- ordered Rb0.5K0.5Au in No. 38, (010) face, 14.1 Å film: DFT-PBEsol work function 2.52 eV
- YHfNi2Al4 in Amm2, (010) surface, 6.1 Å film: r²SCAN+rVV10 work function 4.25 eV
- Ge2 N1 Sc2 Ti2 in No. 139, (100) face, 6.0 Å film: DFT-PBEsol work function 3.73 eV
- Al1 C1 Y1 in No. 63, (110) face, 6.5 Å film: HISS work function 3.16 eV
- VRu2Ga in Fm-3m, (110) surface, 6.3 Å film: DFT-HSE06 work function 4.62 eV
- Al1 Ga4 La1 in No. 63, (110) face, 4.3 Å film: DFT (LDA) work function 3.50 eV
- EuPdP in P63/mmc, (11-20) surface, 8.2 Å film: DFT-r2SCAN work function 3.85 eV
- Au3 Cu2 Pd3 in No. 71, (100) face, 7.8 Å film: DFT-r2SCAN work function 5.05 eV
- Bi2 F12 Zn1, neutral F-site vacancy (VF) (site 3 of 6) in a sheet, 30-atom cell: DFT-PBEsol (remark: doubtful) work function 8.27 eV
- Au2 Zn3 in No. 164, (10-10) face, 11.1 Å film: r²SCAN+D3(BJ) work function 4.50 eV
- MgRh2, (10-10) film, about 13 Å thick, with In for the outermost Mg: vdW-DF-C09 work function 4.46 eV
- Fe1 Si2 in No. 123, (101) face, 11.9 Å film: SG4 work function 4.52 eV; vs expt.: Fe1 Si2 (Cmce): work function 4.7 eV (film, ultraviolet photoelectron spectroscopy)
- Bi1 Ta1 Ti2, film, in (110) orientation,, about 12 Å thick: DFT-HSE06 work function 4.21 eV
- Al5 Co4 Fe1 in No. 123, (110) face, 8.0 Å film: DFT-r2SCAN (remark: doubtful) work function 4.83 eV
- Cr1 V3 in No. 71, (010) face, 6.2 Å film: vdW-DF-cx work function 4.52 eV
- ordered Ta1.5Nb0.5Mn, film, in (110) orientation,, about 9 Å thick ({110} on the underlying cubic axes), with Re for the outermost Mn: DFT-HSE06 work function 4.80 eV